Simulation summary

optB86b-vdW run on Bi2AuO4I (C2/m) finished: average volume per atom = 19 Å³ per atom
r²SCAN+U run on U16O31 (I-43m) finished: average volume per atom = 14 Å³ per atom
DFT-r2SCAN run on K3CuCoO4 (P-1) finished: average volume per atom = 19 Å³ per atom
r²SCAN+rVV10 run on ScCoGeH2 (Cm), without spin polarization finished: average volume per atom = 10 Å³ per atom
DFT-r2SCAN run on Mg3TeO6 (R-3) finished: average volume per atom = 11 Å³ per atom
r²SCAN+rVV10 run on CsSbTeSe (Pm) finished: average volume per atom = 39 Å³ per atom
DFT-r2SCAN run on Y2Pd3ZnSi2 (P21) finished: average volume per atom = 18 Å³ per atom
DFT-PBE run on Ti7B10N2 (R-3m) finished: average volume per atom = 9 Å³ per atom
r²SCAN+rVV10 run on K2Ag2TiS4 (C222) finished: average volume per atom = 25 Å³ per atom
DFT-r2SCAN run on BaCu5Al2Ge (Cmcm) finished: average volume per atom = 17 Å³ per atom
DFT-r2SCAN run on SrGa2N2 (P63/mmc) finished: average volume per atom = 14 Å³ per atom
DFT-PBE run on L12 TiCo3 (Pm-3m) finished: average volume per atom = 12 Å³ per atom [measured: volume = 11.38 Å³/atom (diffraction)]
DFT-PBE run on Sc3As2 (P4/mbm) finished: average volume per atom = 20 Å³ per atom [measured: Sc3As2 (Pnma): volume = 20.49 Å³/atom (diffraction)]
r²SCAN+rVV10 run on BaTh2Se5 (Pmc21) finished: average volume per atom = 29 Å³ per atom
r²SCAN+rVV10 run on Y6C2I7 (C2/m) finished: average volume per atom = 29 Å³ per atom
r²SCAN+rVV10 run on Rb2HfI6 (P-3m1) finished: average volume per atom = 42 Å³ per atom